First-principles data

| crystal | space group | experiment | functional | remark | V/N [Å^3/atom] |
|---|---|---|---|---|---|
| Ba4Ge3S9Cl2 | P63 | volume 27.96 Å³/atom (293 K, diffraction) | MS2 | - | 28.5 |
| Ba2GdInSe5 | Cmc21, no. 36 | volume 29.57 Å³/atom (153 K, diffraction) | AM05 | - | 29.7 |
| trigonal selenium | - | volume 26.10 Å³/atom (diffraction) | revPBE | it relaxed far from the starting structure | 63.6 |
| EuGa2Se4 | Fddd, no. 70 | volume 26.18 Å³/atom (diffraction) | r2SCAN meta-GGA | - | 26.4 |